DFT results

* wurtzite SiGe, (10-10) surface, H-terminated 10.1 Å slab: HSE06@PBE electron affinity (EA) 3.30 eV
* rhombohedral Hf2Zr2C3 [R3m, No. 160], neutral V(Hf) center (site 1 of 2), supercell of 28 atoms: PBEsol D(E) averaged from about 0.4 eV below to about 0.4 eV above E_F 0.519 states/eV per atom
* trigonal ZrNbCN [P3m1, No. 156], (11-20) surface, film 7.8 angstroms in thickness: PBEsol D(E) averaged from about 0.2 eV below to about 0.2 eV above E_F 0.557 states/eV per atom
* orthorhombic Hf3CN2 [Immm, No. 71], (010) surface, film 6.9 angstroms in thickness: PBEsol D(E) averaged from about 0.2 eV below to about 0.2 eV above E_F 0.246 states/eV per atom
* K2PtCl6-type Rb2WCl6, neutral V(W) center, 36-atom simulation cell, with respect to the elemental phases: PBE (remark: doubtful: it includes the strain energy of another functional's geometry) E_f 2.86 eV
* cubic BaSnO3 [Pm-3m], Sr substituting for Ba, 1 in 7: mBJ theoretical maximum bandgap in the neighbourhood of the Fermi energy 2.687 eV, theoretical gap between the highest occupied and lowest unoccupied levels 2.687 eV; vs lab value: undoped BaSnO3 (perovskite, Pm-3m): band gap = 3.1 eV
* Ge2Sb4Se3Te5 [Cm], sheet, 1 layer: rev-vdW-DF2 CBM effective mass 0.11 mₑ
* B1 yttrium mononitride: HSE06@PBE theoretical electronic band gap 1.28 eV; vs lab value: band gap = 1.5 eV
* Hf3ZrO8 [P-42m], neutral Hf vacancy (site 2 of 2), 24-atom cell: PBEsol (remark: doubtful) maximum spin magnetic moment on a single atom 0.605 Bohr magnetons
* rhombohedral Pb2STe [R-3m, No. 166], (11-20) surface, film 8.7 angstroms in thickness: HSE06 ionization potential 5.05 eV
* monoclinic GaAl5P2As4 [Cm, No. 8], (010) surface, film 6.0 angstroms in thickness: RPBE electron affinity (EA) 4.76 eV
* hexagonal WOSe [P-6m2, No. 187], Nb(W) center (next to 6 O), with 25% niobium: r2SCAN (remark: doubtful) total magnetization of the cell 0.466 Bohr magnetons, maximum spin magnetic moment on a single atom 0.238 Bohr magnetons
* GeSi5N8 [I-4], B substituting for Si (site 2 of 2), 1 in 10: SevenNet-0 (machine-learned potential) energy of substitution 2.22 eV
* Heusler Ni2MnSn [Fm-3m, No. 225]: PET-OMat-S (machine-learned potential) V/N 13.8 Å^3/atom; vs lab value: volume = 13.85 Å³/atom (diffraction)
* rhombohedral GeSb2Se4 [R3m, No. 160]: optB88-vdW hole eff. mass (directional harmonic avg.) 0.218 mₑ
* zinc blende indium(III) nitride: AM05 longitudinal acoustic velocity (polycrystalline average) 5.449 km s⁻¹, v_t (polycrystal) 2.796 km s⁻¹, Debye characteristic temperature from elastic data 373.6 K; vs lab value: InN (P63mc): Debye temperature = 674 K (300 K)